First-principles data

r2SCAN gives Ba2OI2 (Ibam) a volume of 36.5 Å³ per atom.

PBEsol gives MoTaW6 (P2/m) ((001) plane strained biaxially by +2%) a calculated band gap of 0.00 eV.

Vashishta (force field) gives 10H-silicon carbide (P3m1) ([0001] axis strained uniaxially by +1%) a volume of 10.4 Å³ per atom. As measured, unstrained SiC (P3m1) has a volume of 10.34 Å³/atom (diffraction).

PBEsol gives Al5GaN6 (R3) a formation energy of -1.37 eV per atom.

EAM (force field) gives AlCuNi (P3m1) (remark: doubtful: it relaxed to a cell whose proportions differ from the given one's by over 8%) a volume of 13.1 Å³ per atom.

rev-vdW-DF2 gives CdGe2I6 (P-3m1) (+1.5% shear strain between [11-20] and [1-100]) a hole mass (harmonic mean over directions) of 1.068 m_e, an energy relative to the unstrained cell of 0.358 meV/atom and a shear stress of 0.203 GPa.

GW (G0W0@PBE) predicts that Al4AsP2Sb (Cm) has a calculated smallest direct gap of 1.569 eV.

PBE gives Chevrel phase FeMo6Se8 a net magnetic moment of 0.24 μB per atom.

PBE gives open-framework silicon (Si24) (under 2 GPa pressure) a hole mass (harmonic mean over directions) of 0.300 m_e. As measured, Si (Fd-3m) at ambient pressure has a hole mass of 0.55 m_e (averaged mass).

LDA gives MgO2Sn (P4mm) a volume of 16.6 Å³ per atom.

GLLB-SC gives Mo4SeTe7 (Pm) ((001) plane strained biaxially by +1.5%) a hole mass (harmonic mean over directions) of 1.790 m_e.

optB88-vdW gives ReIrCu2N6 (R-3) (at 12 GPa) a density of states within about 0.2 eV of the Fermi level of 0.571 states/eV per atom.

PBEsol gives rock-salt scandium antimonide (Fm-3m) a density of states within about 0.2 eV of the Fermi level of 0.185 states/eV per atom and a mean Fermi velocity of 6.923 10⁵ m/s.

SevenNet-0 (machine-learned potential) gives IrMo (R-3m) ((0001) plane strained biaxially by +1.5%) an energy relative to the unstrained cell of 8.778 meV/atom and a mean in-plane stress, positive in tension of 6.150 GPa.

r2SCAN gives AsB4P2Sb (Pmm2) a formation energy of -0.10 eV per atom.

HSE06 predicts that Ba2RuTaO6 (P4/mmm) (+3% biaxial strain in the (001) plane) has a net magnetic moment of 0.10 μB per atom.

PBEsol predicts that In2STe (Ima2) has a lowest optical phonon at the zone centre (negative if imaginary) of -39.61 cm⁻¹.

PBE gives Sr2CrVO6 (Fm-3m) a lattice constant a of 7.729 Å, a density of 5.383 g/cm³ and a mean distance to the nearest neighbour of 2.076 Å.

PBE gives PtNiSi2 (P4mm) a density of states within about 0.2 eV of the Fermi level of 0.261 states/eV per atom and a mean Fermi velocity of 5.706 10⁵ m/s.

GFN1-xTB (tight binding) gives Ge3Si (P3m1) (ε_biax = +1.5% in the (0001) plane, all other strains zero) an energy relative to the unstrained cell of 5.552 meV/atom and a mean in-plane stress, positive in tension of 2.339 GPa.

vdW-DF-cx gives CaCdLi4Sn2 (R-3m) a density of states within about 0.2 eV of the Fermi level of 0.262 states/eV per atom.

HSE06@PBE gives AlGaN3Y (Cm) ([001] axis strained uniaxially by -0.75%) a calculated band gap of 3.68 eV.

RPBE predicts that Mg3O4Zn (Pm-3m) has a formation energy of -2.40 eV per atom.

PBE gives AgCo2 (P-3m1) (on the lattice of RhCo2) a lowest optical phonon at the zone centre (negative if imaginary) of 85.74 cm⁻¹.

MACE-MPA-0 (machine-learned potential) predicts that Al2B2Mo (Imm2) has a lowest optical phonon at the zone centre (negative if imaginary) of 65.14 cm⁻¹.

PBE+U gives Eu2Zn3Ge (Pmc21) a lattice constant a of 4.604 Å, a lattice constant b of 7.897 Å and a lattice constant c of 7.599 Å.

GW (G0W0@LDA) predicts that Cl2IK3 (P-6m2) (under 4 GPa pressure) has a calculated smallest direct gap of 5.569 eV.

PET-OMat-S (machine-learned potential) predicts that O8SiWY2 (I-4) ([001] axis strained uniaxially by +0.5%) has an energy relative to the unstrained cell of 0.159 meV/atom and a uniaxial stress, positive in tension of 0.868 GPa.

LDA gives CuO2Zn (R3m) (remark: doubtful: it includes the strain energy of another functional's geometry) a formation energy of -1.12 eV per atom.

PBE gives HfMnO6Sr2 (P4/mmm) (-3% [001] uniaxial strain, lateral dimensions fixed) (remark: not the ground state) a largest spin moment on one atom of 2.701 μB and a uniaxial stress, positive in tension of -11.63 GPa.

PBE predicts that AgAu2InSn (P3m1) ((10-10) plane strained biaxially by -2.4%) (remark: doubtful) has an energy relative to the unstrained cell of 0.713 meV/atom.

PBE predicts that TaVO5 (I4mm) (on the lattice of TaNbO5) (remark: doubtful: the gap is so narrow that the bands may be crossed or inverted) has a calculated smallest direct gap of 0.020 eV.